Simulation summary

reaction 5 AlH3(N(CH3)3)(g) + TiF4(g) → Al3Ti(s) + 2 AlHF2(g) + 5 N(CH3)3(g) + 13/2 H2(g)
functional: ωB97M(2) with measured sublimation enthalpies and rev-vdW-DF2's formation energy of the solid
remark: the same calculation in ωB97M-V missed its lab check
reaction enthalpy at 298 K: -0.22 eV

B2 Ta3 [P4/mbm, #127], r2SCAN-optimized geometry
functional: LAK
ballistic conductance per area (across the (001) plane): 0.600 ×10¹⁵ S/m²
ballistic conductance per area (across the (100) plane): 0.447 ×10¹⁵ S/m²
ballistic conductance per area (across the (110) plane): 0.439 ×10¹⁵ S/m²
ballistic conductance per area (across the (101) plane): 0.552 ×10¹⁵ S/m²
ballistic conductance per area (across the (111) plane): 0.523 ×10¹⁵ S/m²

interstitial N at the coincidence interface of B20 CoSi(001) with Ru(0001), 1 solute per 0.96 nm², 5:15 surface unit cell match, twist angle 11.6°, Ru strain 2.5% and -1.4%
functional: DFT-r2SCAN
remark: this method missed its lab check; an idealized interface, with no sites tried inside the Ru; the host has moments that may be an artifact; the interface was relaxed in a higher electronic state; the conductor would break within itself first
Rice-Wang change in the work of separation per solute atom (negative if embrittling) (solute on the CoSi fracture surface): -1.15 eV
change in the work of separation per area (solute on the CoSi fracture surface): -0.19 J/m²

HfO2 on GaAs(110), O atom (bonded to 3 Hf at 2.08 to 2.15 Å; 4.7 Å into the amorphous HfO2 from the interface) in a stack
functional: HSE06 ΔSCF
remark: atoms' shifts narrowly missed their lab check; one small model of the interface
core-level O 1s binding-energy shift (relative to the mean line inside the amorphous HfO2): -0.04 eV

clean (010)-oriented β-Ga2O3 slab, reaction GaCl3(py)2* + 3 H* (on O) → Ga vacancy holding 3 H + GaCl3(py)2(g) (py = pyridine) at a top Ga atom (originally bonded to 3 O), A = 1.37 nm² per surface cell
functional: rev-vdW-DF2//r2SCAN+rVV10
remark: not checked against measurements; a state may be metastable; crowded by its periodic images; the surface is metastable, as it has a lower form
desorption energy of the etch product: 2.50 eV

solid Ta(C9H20N3)(NMe2)4 (C9H20N3 has SMILES CCN=C([N-]C(C)(C)C)N(C)C), molecular solid, space group: P21/c, formula units per primitive cell: 4
functional: rev-vdW-DF2
remark: this method missed its lab check on differences between like compounds; probably too high, as the crystal has no thermal expansion or disorder
sublimation entropy at 298 K and 1 bar: 226 J/(mol K)

a free-standing (-101) film of 8 cation layers cut from monoclinic (P21/c) Hf0.5Zr0.5O2, Hf and Zr in alternate planes, with 4 H2O taken up on each face per 35 Å² cell
functional: r2SCAN+rVV10
remark: not checked against measurements
energy relative to the bulk monoclinic (P21/c) phase and free H2O at 0 K: -171.9 meV per cation

polar orthorhombic HfO2 (S.G. 29, Pca21), 1.56% O site vacancies, uncompensated, (001) film under +2% biaxial epitaxial strain, Hf32O63 cell
functional: r2SCAN+rVV10
mean Born effective charge of Hf: 5.16 e
mean Born effective charge of O: -2.62 e

dehydrated a-SiO2 (1.4 free OH nm⁻², strained and exposed Si), reaction Ge2H6 → GeH2(GeH3)* + H* (opening one of the surface's Si-O bonds), surface cell area 1.45 nm², p = 10 Pa
functional: transition-state theory on ωB97M-V//r2SCAN+rVV10
remark: r2SCAN+rVV10 missed its lab check on sticking probabilities; one patch of a glass that a learned potential made; the product can fall back, so it assumes a further step that takes 1 s; the slab has a lower form
log10 of the net rate per site in s⁻¹, ignoring competing reactions (150 °C): -2.9
log10 of the net rate per site in s⁻¹, ignoring competing reactions (250 °C): -3.4
log10 of the net rate per site in s⁻¹, ignoring competing reactions (350 °C): -4.8
log10 of the net rate per site in s⁻¹, ignoring competing reactions (450 °C): -5.9

amorphous Si3N4 bearing 4.3 NH2 and 4.3 NH nm⁻² compared with amorphous SiO2 bearing 4.1 OH nm⁻², initial uptake of RuO4 with no inhibitor, partial pressure of the precursor: 10 Pa
functional: transition-state theory on rev-vdW-DF2//r2SCAN+rVV10 (no better than guessing on published processes)
remark: this method missed its lab check on sticking probabilities; first steps on ideal surfaces, not a film's selectivity; one patch of a glass that a learned potential made; the limits are for a further step that takes 1 s or no time; the slab has a lower form; this approach missed its lab check on selectivity
lower limit of log10 of the uptake rate on Si3N4 over that on SiO2 (150 °C): 2.7
lower limit of log10 of the uptake rate on Si3N4 over that on SiO2 (250 °C): 1.7
lower limit of log10 of the uptake rate on Si3N4 over that on SiO2 (350 °C): -0.5
upper limit of log10 of the uptake rate on Si3N4 over that on SiO2 (150 °C): 15.2
upper limit of log10 of the uptake rate on Si3N4 over that on SiO2 (250 °C): 14.1
upper limit of log10 of the uptake rate on Si3N4 over that on SiO2 (350 °C): 14.2

phosphosilicate glass with one P to eight Si (modelled as Si32P4O74), reaction P-O + HF → P-F + H-O of one molecule with one P-O bond, at one 1.57 Å bond picked as typical, with the attacked P bonded to 4 O, and the leaving O to 1 P and 1 Si at an angle of 132° to the bond
functional: rev-vdW-DF2 on r2SCAN+rVV10 geometries
remark: not checked against measurements; the glass is a bond-switching model
energy of the molecule beside the bond before it reacts (relative to the free gas and the empty glass): -0.18 eV

polar orthorhombic (Pca21) ZrO2 with uncompensated vacancies on 3.12% of the O sites, (001) film at +2% biaxial strain, Zr32O62 cell, single domain, axis 1 the long one and 3 along the polarization as counted from fluorite
functional: DFT (LDA)
remark: not checked against measurements
piezoelectric constant d33,f of a clamped film (along its normal): -9.54 pm/V

fragmentation of gaseous SiBrI⁺ to SiI⁺ and a neutral Br atom
functional: ωB97M-V//ωB97X-D3(BJ)
remark: not checked against measurements
dissociation energy at 0 K: 1.71 eV

wurtzite GaN [P6_3mc, #186], vacancy-magnesium pair (V_N–Mg_Ga), charge +1, spin 1/2, about Cs symmetry, nucleus: Ga with 4 N at 1.93 to 2.00 Å, 6.25 Å from the atom with the most spin
functional: DFT-HSE06
remark: this charge is never the stable one; rough, as it's sensitive to the k-mesh; the isotropic part lacks core polarization
principal ⁶⁹Ga hyperfine value (smallest in size): 22.8 MHz
principal ⁶⁹Ga hyperfine value (middle in size): 23.0 MHz
principal ⁶⁹Ga hyperfine value (largest in size): 26.9 MHz

3R-MoS2 [R3m, #160], interstitial cobalt (Co_i)
functional: r2SCAN+rVV10
remark: a lower state may be missing
unpaired electrons (charge +1): 2
unpaired electrons (charge 0): 1
unpaired electrons (charge -1): 0.0
local moment on the Co atom (charge +1, in its PAW sphere): 1.70 μB
local moment on the Co atom (charge 0, in its PAW sphere): 0.85 μB

a-Si3N4 surface model with 4.3 NH2 sites and 4.3 NH sites per nm², etch step (*N)3Si(NH2) + HF(g) → (*N)3SiF + NH3(g) (HF replacing NH2), reaction site: Si, initial bonds to N: 1.73, 1.73, 1.79 and 1.79 Å, bond broken: 1.73 Å, cell area: 1.16 nm²
functional: r2SCAN+rVV10
remark: one patch of a glass that a learned potential made; one site of one small amorphous model; the surface is metastable, as it has a lower form
highest occupied level of the slab (before the step, relative to vacuum): -4.52 eV
lowest unoccupied level of the slab (before the step, relative to vacuum): -0.78 eV

Ga1 In1 O4 Zn1 [R3m, #160], interstitial magnesium (Mg_i), ordered structure, charge state +2, phonon-carrier scattering neglected, defect concentration 1×10²⁰ cm⁻³, directionally averaged
functional: HSE06 (partly with r2SCAN force constants) + T-matrix and Boltzmann transport
remark: the same calculation in r2SCAN missed its lab check on dopants that give free carriers; the defect's scattering is probably a little low; the real, disordered material conducts heat much less well
lattice thermal conductivity at 300 K (with only the defect's force-constant change, as if it had no mass): 20.1 W/(m K)

MoSi2(10-11) surface reaction SiF3* → SiF2* + F* (hexagonal crystal structure, Si-terminated slab)
functional: rev-vdW-DF2
remark: not checked against measurements
reaction energy (each species adsorbed separately): -0.04 eV

Rh [Fm-3m, #225], vacancy-assisted cobalt migration, substitutional on the Rh site, paired with V_Rh
functional: DFT-r2SCAN
Bader charge of Co (at the transition state): 0.45 e
magnetic moment of Co (at the transition state): 2.14 μB
relaxation volume (at the transition state): -4.2 Å³
shortest Co-Rh distance (at the transition state): 2.36 Å

B3 Ru2 [P6_3/mmc, #194]
functional: rev-vdW-DF2
volume: 9.4 Å³ per atom
expt.: volume 9.36 Å³/atom (diffraction)

CCCHCHO* + O* → CCCHCO* + OH* step on the (111) surface of Cu
functional: harmonic transition-state theory on r2SCAN+rVV10//rev-vdW-DF2
remark: the same calculation in rev-vdW-DF2 missed its lab check on barriers
log10 of the forward rate constant in s⁻¹ (200 °C, per site at unit coverages): -1.2
log10 of the forward rate constant in s⁻¹ (300 °C, per site at unit coverages): 1.3
log10 of the forward rate constant in s⁻¹ (400 °C, per site at unit coverages): 3.0
log10 of the backward rate constant in s⁻¹ (300 °C, per site at unit coverages): 2.3

gas-phase dissociative ionization e⁻ + SiMe2(SiMe3) → SiMe2 + SiMe3⁺ + 2 e⁻
functional: ωB97M-V//ωB97X-D3(BJ)
remark: not checked against measurements
thermochemical threshold energy at 0 K: 8.31 eV

fourth transition state in the aqueous cleavage of the Si-O bond of Si(NHSiH3)2(OH)-OSiH3 (a cluster model of silicon oxynitride) by water (helped by H3PO4), 3 further explicit waters, etchant at 1 mol/L, associative path; at this point: Si-O breaks
functional: B3LYP-D4/C-PCM
Si-O distance (bond to the leaving group): 2.207 Å
magnitude of the imaginary frequency: 114 cm-1

Sr3Zr2O7 member of the Ruddlesden-Popper homologous series, (001) film at 0% biaxial strain, space group Cmc21
functional: r2SCAN+rVV10
remark: not checked against measurements
strain energy relative to the stress-free cell: -0.1 meV per formula unit
mean in-plane stress (positive if tensile): 0.0 GPa

gas-phase oxidative addition Ru(dmbd)(CO)2 + H2 → RuH2(dmbd)(CO)2, dmbd: 2,3-dimethylbutadiene
functional: ωB97M-V//ωB97X-D3(BJ)
remark: this method missed its lab check on transition metals' reaction enthalpies; a species has a lower, rearranged form; the path may end in a higher isomer of the product
reaction enthalpy at 298 K: -57.9 kJ/mol
Gibbs energy of reaction at 100 °C and 1 bar: -11.8 kJ/mol
Gibbs energy of reaction at 200 °C and 1 bar: 0.5 kJ/mol
Gibbs energy of reaction at 300 °C and 1 bar: 13.0 kJ/mol
Gibbs energy of reaction at 400 °C and 1 bar: 25.4 kJ/mol

TiN(111) with θ(O) = 1 at the next N sites and θ(H) = 1/3 on top of the O, HfI4 adsorbed, slab cell with a surface area of 0.93 nm²
functional: RPBE//r2SCAN+rVV10
remark: not checked against measurements
molecular adsorption energy (negative if bound): 0.40 eV

nickel interstitial in amorphous Al2O3, q = 0, ensemble mean over amorphous models, lowest-energy site in each
functional: r2SCAN+rVV10 on r2SCAN geometries
remark: not checked against measurements; a learned potential made the glass
solution energy (against bulk Ni): 2.38 eV
solution energy (against a free Ni atom): -2.47 eV

single gas-phase pair of neutral B and Ni atoms, most stable electronic state found, E = 0 for the dissociated atoms
functional: scalar-relativistic LDA
remark: not checked against measurements
interaction energy (0.1 Å apart): 9933.9 eV
interaction energy (0.125 Å apart): 6917.7 eV
interaction energy (0.15 Å apart): 5033.4 eV
interaction energy (0.2 Å apart): 2872.1 eV
interaction energy (0.25 Å apart): 1759.5 eV
interaction energy (0.3 Å apart): 1145.5 eV

gas-phase DEA reaction SO2Cl2 + e⁻ → SOCl2⁻ + O
functional: B2GP-PLYP-D3(BJ)//ωB97X-D3(BJ)
remark: not checked against measurements
thermochemical threshold energy at 0 K: 1.39 eV

Al(CH3)3Cl adsorbed on the Al/Co-terminated CoAl(110) surface
functional: rev-vdW-DF2
remark: some starts fell apart, so it may be short-lived
shortest bond from adsorbate H to surface Co: 1.75 Å
shortest bond from adsorbate Cl to surface Co: 2.33 Å
longest Al-C bond length within the adsorbate: 2.06 Å
C-H bond length within the adsorbate: 1.14 Å
Al-Cl bond length within the adsorbate: 2.40 Å

gas-phase electron-impact dissociative ionization W(NH3) + e⁻ → W⁺ + NH3 + 2e⁻
functional: ωB97M-V//ωB97X-D3(BJ)
remark: not checked against measurements
thermochemical threshold energy at 0 K: 8.75 eV

indium zinc oxide (amorphous, 2 In per 1 Zn), O atom (bonded to 4 In; 3.16 Å from the defect) at an O vacancy (charge +2; the missing O was bonded to 4 In; nearest metals In at 2.0 Å, In at 2.1 Å, In at 2.3 Å, In at 2.6 Å and In at 3.4 Å)
functional: HSE06 on r2SCAN geometries
remark: such values missed their lab check; a learned potential made the glass
quadrupole coupling C_Q of ¹⁷O: -2.21 MHz